With HSE06, we obtain for β-NaS (P63/mmc) a theoretical least direct gap of 2.34 eV. Calculations on triclinic LiBr3·2H2O (P1) with HSE06 yield a theoretical least direct gap of 3.48 eV. With HSE06, we obtain for Rb2CO3 (P63/mmc) a theoretical least direct gap of 5.02 eV. Calculations on hexagonal MoAsTe (P63/mmc) with r2SCAN+rVV10 yield a theoretical least direct gap of 0.81 eV. Calculations on RbBi2F7 (Cmmm) with r²SCAN yield a theoretical least direct gap of 4.29 eV. With HSE06, we obtain for rhombohedral ordered Cs1.5Na1.5Bi (R-3m) a theoretical least direct gap of 0.77 eV. Calculations on tetragonal AgInTe2 (I-42d) with HSE06 yield a theoretical least direct gap of 0.99 eV, a density of 5.80 g/cm³ and an energy above competing phases of -63 meV/atom. As measured, AgInTe2 (I-42d) has a smallest direct gap of 1.12 eV (300 K, absorption) and a density of 6.12 g/cm³ (chalcopyrite, X-ray). Calculations on rock-salt MgTe with HSE06 yield a theoretical least direct gap of 3.10 eV. Experiment gives MgTe (F-43m) a band gap of 3.5 eV (quoted in the Experimental column of Table 1). With HSE06, we obtain for orthorhombic Li3TiO3F (Pmn21) a theoretical least direct gap of 6.57 eV. With HSE06, we obtain for rhombohedral CaCdF4 (R-3m) a theoretical least direct gap of 6.48 eV. Calculations on Pb2LuSbO6 (R3) with HSE06 yield a theoretical least direct gap of 4.13 eV. With HSE06, we obtain for RbNa3TiS4 (R3m) a theoretical least direct gap of 3.99 eV, a density of 1.95 g/cm³ and an energy above competing phases of 6 meV/atom.